{"formula": "HgI", "sg": "I4/mmm", "experiment": "band gap = 2.37 eV (at 300 K, by optical absorption, on a single crystal)", "xc": "HSE06+D3", "calculated E_gap [eV]": 2.55}
{"formula": "C2H3AuClN", "sg": "P21/m, #11", "case": "at 0.5 gigapascals", "xc": "r2SCAN0", "calculated E_gap [eV]": 5.26}
{"formula": "Sn2GeZnS4", "sg": "Pm", "xc": "TPSSh", "calculated E_gap [eV]": 1.12}
{"formula": "Au1 Bi2 Ni9", "sg": "P4/mmm, #123", "case": "cell parameters taken from Ni9AuSn2", "xc": "DFT (PBEsol)", "calculated E_gap [eV]": 0.00}
{"formula": "Cl1 H1 Mg1", "sg": "P63/mmc, #194", "case": "+2.25% (11-20) biaxial strain", "xc": "GW (G0W0@PBE)", "calculated E_gap [eV]": 5.42}
{"formula": "Mo2 Ru3", "sg": "P3m1, #156", "case": "at 8 gigapascals", "xc": "DFT-LDA", "calculated E_gap [eV]": 0.00}
{"formula": "Sn3S2Se2Te2", "sg": "P3m1", "xc": "PBEsol+SOC", "calculated E_gap [eV]": 0.00}
{"formula": "La5Cd2Sn", "sg": "I4/mcm", "case": "-2.4% biaxial strain in the (001) plane", "xc": "HSE12s", "calculated E_gap [eV]": 0.00}
{"formula": "Li2 S1 Se3 Ta2", "sg": "P3m1, #156", "xc": "DD-r2SCANH", "calculated E_gap [eV]": 1.11}
{"formula": "Nb4AlN3", "sg": "P63/mmc", "xc": "r2SCAN meta-GGA", "calculated E_gap [eV]": 0.00}
{"formula": "8H-silicon carbide", "experiment": "band gap = 2.8 eV (8-layer polytype, optical)", "xc": "DD-PBE0", "calculated E_gap [eV]": 2.68}
{"formula": "C6H18Cl2N2Pd", "sg": "C2/m, #12", "xc": "HSE12s", "calculated E_gap [eV]": 4.36}
{"formula": "La2Cd6SiGe", "sg": "Amm2", "xc": "HISS", "calculated E_gap [eV]": 0.00}
{"formula": "Ag1 Cu2 In2 Ni1", "sg": "P3m1, #156", "xc": "HSE06 hybrid DFT", "calculated E_gap [eV]": 0.00}
{"formula": "Be1 Cd1 Hg1 S3", "sg": "P3m1, #156", "xc": "DFT (PBEsol)", "calculated E_gap [eV]": 0.81}
{"formula": "Ag1 Al1 Se4 Zr1", "sg": "I-4, #82", "xc": "HSE03", "calculated E_gap [eV]": 2.22}
{"formula": "C20H28Br2O4", "sg": "P21/c, #14", "case": "at 2 gigapascals", "xc": "HSE06+D3", "calculated E_gap [eV]": 4.88}
{"formula": "WC-type molybdenum phosphide", "case": "-1% (11-20) biaxial strain", "experiment": "unstrained MoP (P-6m2): band gap = 0 eV (a metal, no gap)", "xc": "MS1", "calculated E_gap [eV]": 0.00}
{"formula": "Li2Si3O7", "sg": "Pbcm", "case": "-0.8% uniaxial strain along [100]", "xc": "DFT-LDA", "calculated E_gap [eV]": 5.36}
{"formula": "2H-BaNiO3", "sg": "P63/mmc", "case": "+1% biaxial strain in the (0001) plane", "xc": "r2SCAN meta-GGA", "calculated E_gap [eV]": 1.63}
{"formula": "α-alane (aluminium hydride)", "case": "at 15 gigapascals", "experiment": "AlH3 (R-3c) at ambient pressure: optical gap = 3.72 eV (powder, UV-vis diffuse reflectance absorption edge)", "xc": "DFT-LDA", "calculated E_gap [eV]": 2.44}
{"formula": "Al5 Co4 Mo1", "sg": "P4/mmm, #123", "xc": "HSE06 hybrid DFT", "calculated E_gap [eV]": 0.00}
{"formula": "Zn2SeTe", "sg": "P3m1", "experiment": "ZnSe0.5Te0.5 (alloy, F-43m): band gap = 2.12 eV", "xc": "HSE06 hybrid DFT", "calculated E_gap [eV]": 1.47}
{"formula": "Al1 La1 Zn1", "sg": "P63mc, #186", "case": "shear strain of +1.12% between the [11-20] and [1-100] directions", "xc": "HSE06 hybrid DFT", "calculated E_gap [eV]": 0.00}
{"formula": "Ba1 O8 Sr3", "sg": "Pmm2, #25", "xc": "TASK", "calculated E_gap [eV]": 4.01}
{"formula": "MnIrZn4", "sg": "C2/m", "case": "+1.5% uniaxial strain along [100], other dimensions held", "xc": "HSE06 hybrid DFT", "calculated E_gap [eV]": 0.00}
{"formula": "Ta3V7FeAl", "sg": "P3m1", "xc": "HSE06 hybrid DFT", "calculated E_gap [eV]": 0.00}
{"formula": "In2 O6 Sn1 Sr1", "sg": "R-3, #148", "xc": "HSE06 hybrid DFT", "calculated E_gap [eV]": 3.93}
{"formula": "zirconium trisulfide", "sg": "Cmcm, #63", "case": "uniaxial strain ε = +1.5% along [001]", "experiment": "unstrained ZrS3 (monoclinic, P21/m): optical gap = 2.17 eV (single crystal, optical transmission)", "xc": "DFT-LDA", "calculated E_gap [eV]": 0.92}
{"formula": "rhombohedral Al4C3", "sg": "R-3m", "case": "+1.12% shear strain between [0001] and [11-20]", "experiment": "unstrained Al4C3 (R-3m): band gap = 3.0 eV (approximate value)", "xc": "DD-RSH-CAM", "calculated E_gap [eV]": 2.28}
{"formula": "crystalline borazine (BNH2)", "case": "at 1 gigapascals", "xc": "HSE06+D3(BJ)", "calculated E_gap [eV]": 6.16}
{"formula": "Ca6 Li1 N3 Na2 Te3", "sg": "C2/m, #12", "xc": "r2SCAN meta-GGA", "calculated E_gap [eV]": 0.55}